DFT results

- Sc3BPb (Pm-3m): r²SCAN+rVV10 v_L (polycrystal) 5.631 km s⁻¹, transverse sound velocity v_t of the polycrystalline aggregate 3.561 km s⁻¹, Θ_D (elastic) 427.1 K
- Al2PAs (Pmn2_1, No. 31): r²SCAN v_L (polycrystal) 6.938 km s⁻¹, transverse sound velocity v_t of the polycrystalline aggregate 3.971 km s⁻¹, Θ_D (elastic) 471.1 K
- rock-salt SnSb (Fm-3m, No. 225): PET-OMat-S (machine-learned potential) v_L (polycrystal) 3.480 km s⁻¹, transverse sound velocity v_t of the polycrystalline aggregate 1.931 km s⁻¹, Θ_D (elastic) 207.2 K [measured: SnSb (rhombohedral, incommensurately modulated superlattice, R-3m): Debye temperature 208 K (calorimetric, specific heat)]
- CdTe: PET-OMAD-S (machine-learned potential) v_L (polycrystal) 3.183 km s⁻¹, transverse sound velocity v_t of the polycrystalline aggregate 1.528 km s⁻¹, Θ_D (elastic) 157.5 K [measured: longitudinal speed of sound 3.4 km/s (zincblende, 300 K), transverse speed of sound 1.7 km/s (zincblende, 300 K), Debye temperature 163 K (zinc blende, from elastic constants)]
- Al2GaAs3 (I-4m2, No. 119): PBE v_L (polycrystal) 5.416 km s⁻¹, transverse sound velocity v_t of the polycrystalline aggregate 3.159 km s⁻¹, Θ_D (elastic) 361.3 K
- Mn3Pt (Pm-3m, No. 221): SevenNet-l3i5 (machine-learned potential) v_L (polycrystal) 5.556 km s⁻¹, transverse sound velocity v_t of the polycrystalline aggregate 2.617 km s⁻¹, Θ_D (elastic) 379.1 K
- CsNaGeCl6 (F-43m, No. 216): PET-MAD-S 1.6 (machine-learned potential) v_L (polycrystal) 3.361 km s⁻¹, transverse sound velocity v_t of the polycrystalline aggregate 1.846 km s⁻¹, Θ_D (elastic) 197.2 K
- AgSe3 (Im-3m, No. 229): PBE v_L (polycrystal) 4.054 km s⁻¹, transverse sound velocity v_t of the polycrystalline aggregate 2.104 km s⁻¹, Θ_D (elastic) 251.6 K
- PdMn3 (Pm-3m, No. 221): SevenNet-l3i5 (machine-learned potential) (remark: not the ground state) v_L (polycrystal) 6.411 km s⁻¹, transverse sound velocity v_t of the polycrystalline aggregate 2.617 km s⁻¹, Θ_D (elastic) 386.4 K
- Al2CuCo (Fm-3m, No. 225): MACE-MPA-0 (machine-learned potential) v_L (polycrystal) 6.403 km s⁻¹, transverse sound velocity v_t of the polycrystalline aggregate 3.173 km s⁻¹, Θ_D (elastic) 461.3 K
- γ′-AlNi3: EAM (force field) v_L (polycrystal) 4.976 km s⁻¹, transverse sound velocity v_t of the polycrystalline aggregate 2.501 km s⁻¹, Θ_D (elastic) 363.6 K [measured: Debye temperature 462 K (from elastic constants, from measured elastic moduli)]
- L12-ordered AgCu3: PET-OMat-S (machine-learned potential) v_L (polycrystal) 4.329 km s⁻¹, transverse sound velocity v_t of the polycrystalline aggregate 2.026 km s⁻¹, Θ_D (elastic) 286.6 K